(010)-oriented NbMo5 surface (Cmmm, orthorhombic), 8.9 Å slab by DFT (PBE) => work function φ 4.63 eV
PtNiGeSi (Pmn21), (100) surface, 5.3 Å film by DFT (PBEsol) => work function φ 4.73 eV
Sc2In, (10-10) film, about 9 Å thick, with Y for the outermost Sc by DFT (PBEsol) => work function φ 3.31 eV
(110)-oriented MnCoPdNi surface (Pmm2, orthorhombic), 8.5 Å slab by revPBE => work function φ 4.36 eV
(0001)-oriented Mn3Ir surface (P63/mmc, hexagonal), 8.0 Å slab by DFT (PBE) (remark: doubtful) => work function φ 4.99 eV
gamma-MoC (P-6m2), (11-20) surface, 5.8 Å film by DFT (r2SCAN) => work function φ 4.26 eV [experiment: MoC (phase not stated): work function = 3.8 eV]
SrHfTe6 (Amm2, orthorhombic), atomically thin sheet, 1-layer slab by PBE+D3(BJ) (remark: doubtful) => work function φ 4.40 eV
LaTe3, atomically thin sheet by DFT (r2SCAN) => work function φ 5.73 eV
W2Re, (001)-cut slab, thickness ≈ 13 Å, indexed as {110} in the underlying cubic cell, Nb substituted for the outermost W by DFT-LDA => work function φ 4.87 eV
HfVO4 (Cmmm), (010) surface, 13.3 Å film by revPBE => work function φ 5.01 eV
Au, (110)-cut slab, around 9 angstroms thick, outermost gold swapped out for silver by rSCAN => work function φ 4.29 eV
(100)-oriented W2Mo surface (C2/m, monoclinic), 14.3 Å slab by DFT (r2SCAN) => work function φ 4.00 eV
3R-NbSe2 (R3m, rhombohedral), atomically thin sheet, 4L by MS2 => work function φ 5.70 eV [experiment: NbSe2 (P63/mmc): work function = 5.9 eV]
(10-10)-oriented MnCu surface (R-3m, rhombohedral), 4.2 Å slab by DFT (PBEsol) (remark: doubtful) => work function φ 4.72 eV
Nb2CS2, N atom occupying a C lattice site in a sheet, with 25% nitrogen by DFT (r2SCAN) => work function φ 5.75 eV
MnAlGe, (100)-cut slab, around 8 angstroms thick, outermost manganese swapped out for chromium by optB86b-vdW => work function φ 4.65 eV
YMoSe3 (P3m1, trigonal), atomically thin sheet, 2L by DFT-LDA (remark: doubtful) => work function φ 6.11 eV
(110)-oriented FeTi2S4 surface (C2/m, monoclinic), 9.5 Å slab by DFT-LDA (remark: doubtful) => work function φ 5.02 eV
(110)-oriented B2 SiCo surface, 17.7 Å slab by DFT (r2SCAN) (remark: doubtful) => work function φ 4.83 eV [experiment: SiCo (P213): work function = 4.87 eV (polycrystal)]
(110)-oriented face-centered cubic Rh surface, 5.3 Å slab by DFT (PBEsol) => work function φ 4.83 eV [experiment: work function = 4.8 eV ((110) face)]
(100)-oriented W5Mo2 surface (Fmmm, orthorhombic), 4.8 Å slab by DFT (r2SCAN) => work function φ 4.16 eV
TiSi, (100)-cut slab, around 11 angstroms thick, outermost titanium swapped out for niobium by DFT (PBE) => work function φ 3.88 eV
Sb2Se2Te, As atom occupying a Te lattice site in a sheet, with 14.3% arsenic by PBE+D3 => work function φ 5.44 eV
(100)-oriented orthorhombic NiGe surface (Pnma, orthorhombic), 10.8 Å slab by DFT (PBEsol) => work function φ 4.71 eV